Simulation summary

Within HSE06, NaLuW2O8 [I-4m2] is found to have a computed band gap of 5.59 eV.

Mn4Ni4PtZn [No. 166] was studied in r2SCAN, where its computed band gap equals 0.00 eV.

Ag2BeCs2P2 [No. 12] was studied in DD-r2SCANH with spin-orbit coupling, where its computed band gap equals 3.28 eV.

Po2S3 [No. 62] was studied in r2SCAN+rVV10, where its computed band gap equals 0.00 eV.

Within HSE06+D3, Ir2Se3 [No. 60] (ISPIN = 1) is found to have a computed band gap of 1.10 eV.

Zr3TiO8 [I-42m] was studied in HSE06, where its computed band gap equals 5.13 eV.

Experimentally, AuTa3 (Pm-3n) has a band gap of 0 eV (A15, a metal, no gap). A15 AuTa3 [No. 223] was studied in PBE, where its computed band gap equals 0.00 eV.

double perovskite Ba2O6WZn was studied in DD-r2SCANH with spin-orbit coupling, where its computed band gap equals 5.30 eV.

BiO6Ra2Ta [No. 148] was studied in HSE06, where its computed band gap equals 3.78 eV.

Within HSE06, FLuO [No. 109] is found to have a computed band gap of 5.72 eV.

BiF6Lu [No. 11] was studied in DD-r2SCANH with spin-orbit coupling, where its computed band gap equals 7.74 eV.

Within G0W0 with spin-orbit coupling, ClLuO [No. 166] is found to have a computed band gap of 6.95 eV.

In the lab, Be3N2 (Ia-3) shows a band gap of 3.8 eV (film, ellipsometry). Within HSE06, α-Be3N2 is found to have a computed band gap of 4.57 eV.

Within PBE, Sc3Ni3AsP2 [P-62m] is found to have a computed band gap of 0.00 eV.

Experimentally, GeMgO3 (Pbca) has an optical gap of 5.68 eV (polycrystal, 295 K, diffuse reflectance). Within r2SCAN, GeMgO3 [No. 161] is found to have a computed band gap of 3.58 eV.

Bi2BrGaO4 [No. 125] was studied in HSE06, where its computed band gap equals 2.83 eV.

Within DD-RSH-CAM with spin-orbit coupling, MgBe4TeSe4 [P21] is found to have a computed band gap of 4.20 eV.

ordered CsRb0.5K0.5RuO4 [No. 164] was studied in r2SCAN, where its computed band gap equals 1.32 eV.

Within r2SCAN, LaRh2Ga3 [P6/mmm] is found to have a computed band gap of 0.00 eV.

Lu2NiSn6 [No. 65] was studied in PBE, where its computed band gap equals 0.00 eV.

Na2SrCdSb2 [Pmc21] was studied in HSE06, where its computed band gap equals 0.77 eV.

Within r2SCAN, Li2BC3N3 [Pmmn] is found to have a computed band gap of 1.38 eV.

HgRaSe2 [No. 26] was studied in r2SCAN+rVV10, where its computed band gap equals 1.12 eV.

As2AuLa [No. 42] was studied in r2SCAN, where its computed band gap equals 0.00 eV.

BaKO4Pa [No. 123] was studied in HSE06, where its computed band gap equals 4.54 eV.

AlIrLu2 [No. 225] was studied in PBE, where its computed band gap equals 0.00 eV.

Within r2SCAN, Y2NiPd3In2 [P-4m2] is found to have a computed band gap of 0.00 eV.

Within HSE06, Lu2O5Ti [No. 12] is found to have a computed band gap of 4.57 eV.

AgAl3S5 [P21] was studied in HSE06, where its computed band gap equals 3.36 eV.

Within r2SCAN, Gd2MnFeC4 [Pmm2] is found to have a computed band gap of 0.00 eV.

FNZr [No. 14] was studied in HSE06, where its computed band gap equals 3.29 eV.

tetragonal FLaO was studied in r2SCAN0, where its computed band gap equals 7.37 eV.